DFT results

[r2SCAN with independent particles and HSE06's gap, at long wavelengths] CuHgInTe3 (Cc): long-wavelength birefringence in the independent-particle approximation = 0.116, static refractive index in the independent-particle approximation = 3.28
[r2SCAN] Gd3Pd4(41-50) (No. 148): surface energy per unit area = 1.20 J/m²
[HSE06] K2Ti4O9 (C2/m): calculated E_g (direct) = 4.89 eV; vs lab value: band gap 3.54 eV (optical absorption edge)
[r2SCAN] MgPt7Ge2(118) (No. 139): surface energy per unit area = 1.45 J/m²
[r2SCAN] Sc2Pd5Ag (No. 55): ΔE_f = -0.82 eV atom⁻¹
[r2SCAN+rVV10] Ba2Ag2Se3 (No. 12): mass density = 6.15 g/cm^3, decomposition energy (negative if stable) = 24 meV/atom, E_coh = 4.11 eV atom⁻¹
[HSE06+D3] AlSe (No. 160): calculated band-gap energy = 1.70 eV
[DD-r2SCANH with spin-orbit coupling] FeAs2 (Pnnm): calculated band-gap energy = 0.80 eV; vs lab value: band gap 0.2 eV (marcasite)